Calculated properties

rubidium hydrosulfide (RbHS) [P2₁/m, monoclinic], (0 1 0) facet, film 10.1 angstroms in thickness; DFT-HSE06; calculated minimum direct band gap 3.921 eV
W₃MoS₇Se [Pm, monoclinic], 2D form, 1-layer slab; HSE06@PBE; calculated minimum direct band gap 2.242 eV
calcium silicon nitride (CaSiN₂) [I4̄2d, tetragonal], (1 1 0) facet, film 9.2 angstroms in thickness; HSEsol; calculated minimum direct band gap 3.925 eV [experiment: bulk CaSiN2 (Pbca): optical gap 4.5 eV (at an unstated temperature, by diffuse reflectance)]
Al₂TeSe₄ [I4/m, tetragonal], (1 0 1) facet, film 9.7 angstroms in thickness; MGGAC; calculated minimum direct band gap 2.456 eV
CdHgS2 [Pna21], (100) surface, 14.3 Å film; sX-LDA; calculated minimum direct band gap 1.450 eV
Sr₄HgPb₂ [R3̄m, rhombohedral], (0001) facet, film 9.2 angstroms in thickness; HSE12; calculated minimum direct band gap 0.838 eV
BeCdSe₂ [Pmn2₁, orthorhombic], (1 0 0) facet, film 9.7 angstroms in thickness; mTASK; calculated minimum direct band gap 3.556 eV
ordered AlP₀.₆As₀.₄ [Cm, monoclinic]; PBEsol+D3(BJ); calculated minimum direct band gap 1.640 eV
Ga₃N₂P [P3m1, trigonal], (112̄0) facet, film 10.2 angstroms in thickness; v2-sregTM; calculated minimum direct band gap 0.371 eV
CuHg₂BS₄ [I4̄, tetragonal]; DFT-HSE06; calculated minimum direct band gap 1.251 eV
K₂CdSbH [P2₁/m, monoclinic], (1 0 0) facet, film 21.2 angstroms in thickness; DFT-HSE06; calculated minimum direct band gap 1.312 eV
LiTl₂GaF₆ [P3̄m1, trigonal], (112̄0) facet, film 5.9 angstroms in thickness; DFT-HSE06; calculated minimum direct band gap 5.944 eV
AgCuAl2S4 [I-42m], (100) surface, 13.3 Å film; sX-LDA; calculated minimum direct band gap 1.539 eV
Ca₃InN₃ [Cmcm, orthorhombic], (0 0 1) facet, film 12.5 angstroms in thickness; HISS; calculated minimum direct band gap 1.522 eV
Ba2ThCu2S5 [C2/m], (010) surface, 6.1 Å film; DFT-HSE06; calculated minimum direct band gap 1.415 eV
HfTeHI [R3m], sheet, 1 layer; HSE06+D3(BJ); calculated minimum direct band gap 2.650 eV; hole effective mass (harmonic mean over directions) 0.614 m_0
CdGeTeO₆ [P312, trigonal], (112̄0) facet, film 5.1 angstroms in thickness; HISS; calculated minimum direct band gap 3.986 eV
Zr₂Pt₂GaBi [I4̄2d, tetragonal], (1 1 0) facet, film 8.9 angstroms in thickness; HSEsol+SOC (remark: doubtful: the gap is so narrow that the bands may be crossed or inverted); calculated minimum direct band gap 0.197 eV
Rb₂NiSb₂ [Cmcm, orthorhombic], (1 0 0) facet, film 7.3 angstroms in thickness; DFT-HSE06; calculated minimum direct band gap 1.675 eV
InGaSeTe [P63mc], sheet, 1 layer; r2SCAN+D3(BJ); calculated minimum direct band gap 2.189 eV
GeBiTe₃ [P3̄1m, trigonal], 2D form, 2-layer; r2SCAN+D3(BJ)-ATM; calculated minimum direct band gap 1.188 eV
lead(IV) sulfide (PbS₂) [Pnnm, orthorhombic], (1 0 0) facet, film 10.8 angstroms in thickness; DFT-r2SCAN; calculated minimum direct band gap 0.891 eV
CaZrP₂, film with its surfaces parallel to the (112̄0) planes, thickness ≈ 9 Å, indices referred to the ordered cell, Mg substituted for the outermost Ca; DFT-HSE06; calculated minimum direct band gap 0.220 eV
In4AlP4Sb [Imm2], (100) surface, 8.4 Å film; DFT-HSE06; calculated minimum direct band gap 1.348 eV
Ba₄SbTe₂Br [I4/mmm, tetragonal], (1 0 0) facet, film 6.9 angstroms in thickness; rev-vdW-DF2; calculated minimum direct band gap 1.005 eV
alpha-RhBi₂, (0 1 0) facet, film 6.8 angstroms in thickness; DFT-HSE06; calculated minimum direct band gap 0.343 eV
HfZrN2O [I4mm], (100) surface, 4.0 Å film; DFT-r2SCAN; calculated minimum direct band gap 3.700 eV
LaIn₃Bi₂ [C2/c, monoclinic], (0 0 1) facet, film 4.6 angstroms in thickness; DFT-r2SCAN; calculated minimum direct band gap 0.303 eV
Mg₃WN₃ [Cmcm, orthorhombic], (0 0 1) facet, film 4.4 angstroms in thickness; DFT-PBEsol (remark: doubtful: the gap is so narrow that the bands may be crossed or inverted); calculated minimum direct band gap 0.273 eV
RbAgHgSe2 [C2/m], (010) surface, 8.8 Å film; HSEsol; calculated minimum direct band gap 1.963 eV
InGa4AlSb6 [Cm], (010) surface, 6.5 Å film; DFT-r2SCAN; calculated minimum direct band gap 1.266 eV
CsNa2H2F [Immm]; HISS+SOC; calculated minimum direct band gap 4.496 eV; hole effective mass (harmonic mean over directions) 1.000 m_0